According to DFT (r2SCAN), Si5C3Ge2 (P3m1) has an E_f of 0.3 eV atom⁻¹.
At the DFT (PBEsol) level, Mg2HfGeO6 (R3) (R3 order with 54% unlike pairs) shows an E_f of -2.7 eV atom⁻¹.
At the DFT (PBEsol) level, monoclinic CuGeS3Y (P21/m) shows an E_f of -1.0 eV atom⁻¹.
At the DFT (r2SCAN) level, tetragonal Co8NbTa2W (P-4m2) (remark: doubtful: a missing or small moment may come from starting with too little spin, or none) shows an E_f of 0.0 eV atom⁻¹.
At the hybrid DFT (HSE06) level, rhombohedral scandium aluminate (R-3c) shows an E_f of -3.4 eV atom⁻¹.
At the DFT (PBEsol) level, monoclinic Cu2NiTi (P21/m) shows an E_f of -0.2 eV atom⁻¹.
At the hybrid DFT (HSE06) level, tetragonal Al2FeIr2MnTi2 (P-4m2) (remark: doubtful: it includes the strain energy of another functional's geometry) shows an E_f of -0.6 eV atom⁻¹.
At the PET-OMAD-S+D3(BJ) (machine-learned potential) level, monoclinic NbRb3Se3Te (Cc) shows an E_f of -0.9 eV atom⁻¹.
At the SCAN level, trigonal SSe2Te3Zr3 (P3m1) (remark: doubtful: it includes the strain energy of another functional's geometry) shows an E_f of -1.3 eV atom⁻¹.
At the hybrid DFT (HSE06) level, orthorhombic AlB4Mn2W (Pmmm) (remark: doubtful: it includes the strain energy of another functional's geometry) shows an E_f of -0.1 eV atom⁻¹.
At the rev-vdW-DF2 level, monoclinic F2FeMnSe2 (Pm) shows an E_f of -1.0 eV atom⁻¹.
According to DFT (LDA), Na2TlNbO4 (I-42m) has an E_f of -2.2 eV atom⁻¹.
At the SCAN level, tetragonal Ag2O4SiZn (I-4) (remark: doubtful: it includes the strain energy of another functional's geometry) shows an E_f of -1.6 eV atom⁻¹.
At the r2SCAN+rVV10 level, orthorhombic FeMoO6Te (P21212) (remark: not the ground state) shows an E_f of -1.6 eV atom⁻¹.
According to DFT (LDA), orthorhombic CuNi (Pmma) (remark: doubtful: it includes the strain energy of another functional's geometry) has an E_f of 0.1 eV atom⁻¹.
According to hybrid DFT (HSE06), Mg2Sn4Se5Te (P3m1) (remark: doubtful: it includes the strain energy of another functional's geometry) has an E_f of -0.6 eV atom⁻¹.
According to DFT (PBEsol), Lu4SiGeS2 (Cmmm) has an E_f of -1.4 eV atom⁻¹.
According to rVV10, tetragonal AgBrPbS (P4/nmm) has an E_f of -0.3 eV atom⁻¹.
According to BLYP, tetragonal Ba2BiK2Sb (P4mm) has an E_f of -0.8 eV atom⁻¹.
According to DFT (PBEsol), hexagonal gallium sesquisulfide has an E_f of -0.7 eV atom⁻¹. Measurements on Ga2S3 (Cc) find a formation enthalpy of -516 kJ/mol (298 K, thermochemical tables).
According to DFT (PBEsol), tetragonal MgOSc2Sn (P4/mmm) has an E_f of -1.1 eV atom⁻¹.
According to PBEsol+D3(BJ), monoclinic ordered Hg0.75Zn0.25Te (Pc) (remark: doubtful: it includes the strain energy of another functional's geometry) has an E_f of -0.1 eV atom⁻¹.
According to hybrid DFT (HSE06), monoclinic Cu2O10P2U (C2/m) has an E_f of -2.2 eV atom⁻¹.
According to DFT (r2SCAN), orthorhombic AlCoMoTi3 (Amm2) has an E_f of -0.3 eV atom⁻¹.